B-Ta2O5 (C2/c) was studied in HSE06, where its mean atomic volume equals 12.0 Å³ per atom. Measurements on Ta2O5 (Pmmm) find a volume of 12.73 Å³/atom (diffraction).
CoCu2Ni3 (P4mm, tetragonal) was studied in PET-OMat-S (machine-learned potential), where its compression modulus equals 180 GPa.
The (11-20) surface of ZnIn4P4S (R3m) (6.2 Å film) was studied in SCAN+rVV10 (remark: doubtful: it includes the strain energy of another functional's geometry), where its specific surface energy equals 0.80 J/m^2.
Within r²SCAN, Co (cobalt metal) (Fm-3m, cubic) is found to have a density of states N(E) averaged over approximately EF ± 0.4 eV of 0.736 states/eV per atom, a spin polarization P close to the Fermi level of -65.08 % and a max. atomic spin moment ms of 1.911 Bohr magnetons. When Co (cubic close-packed (fcc), nanocrystalline, Fm-3m) is measured, the ordered moment is 1.8 μB (film, 21.6 nm, for Co, 300 K, SQUID magnetometry).